DFT results

Experimentally, unstrained NbKO3 (Amm2) has a density of 4.59 g/cm³ (298 K). When rhombohedral NbKO3 (R3m) (uniaxially strained by -2% along [11-20]) is calculated with GGA-PBEsol, the cell parameter a is 5.671 Å, the cell parameter along the c axis is 6.977 Å, the density ρ is 4.687 g/cm³, the nearest-neighbor distance averaged over all atoms is 2.067 Å, the shortest Nb–X distance (X in the first shell) is 1.867 Å and the longest Nb–X distance (X = first-shell neighbor) is 2.201 Å.
Experiment gives BN (hexagonal (layered), P63/mmc) a smallest direct gap of 6.42 eV (film, 300 K, photocurrent excitation spectroscopy). When h-BN (P63/mmc) (+3% uniaxial strain along [11-20]) is calculated with GW (G0W0@PBEsol), the computed smallest valence-to-conduction band gap at the same k-point is 4.981 eV.
We ran GGA-PBE on Ag3PSe3 (R3c) and found that its volume per atom is 24.6 Å3/atom.
When AlGaCu2O4 (P-3m1) is calculated with GGA-PBEsol, the computed smallest valence-to-conduction band gap at the same k-point is 2.115 eV.